Formula, Space group, System, Theory, Remark, Result, observed
TiPt2Al5, I4/mmm, -2.4% uniaxial strain along [100], r²SCAN, -, volume 15 Å^3/atom, -
ordered Cd₀.₄Hg₀.₆S₀.₄Se₀.₆, "Cm, no. 8", -1.2% isotropic strain within the (100) plane, r²SCAN, doubtful: the gap is so narrow that the bands may be crossed or inverted, calculated minimum direct band gap 0.085 eV, -
ordered Ta₀.₅Nb₀.₅Pd₃, "P2₁/m, no. 11", 8 GPa, r²SCAN, -, volume 15 Å^3/atom, -
Sr₃In₃Ge₂TaO₁₄, "P321, no. 150", -, HSE06, -, effective mass of electrons 0.42 m_e, -
Nb2Ni, Fmmm, -, HSE06, -, volume 15 Å^3/atom, -
yttrium borate, "R-3c, no. 167", -, r²SCAN, -, volume 12 Å^3/atom, YBO3 (Cmcm): volume 10.89 Å³/atom (diffraction)
platinum monogermanide, "P6₃/mmc, no. 194", -, PBEsol, -, reflectance at 589 nm 62.35 %; real refractive index (589 nm) 2.239; optical constant k at λ = 193 nm 2.274, -
MgTaVO6, Cm, -, PBEsol, -, heat of formation -2.7 eV per atom, -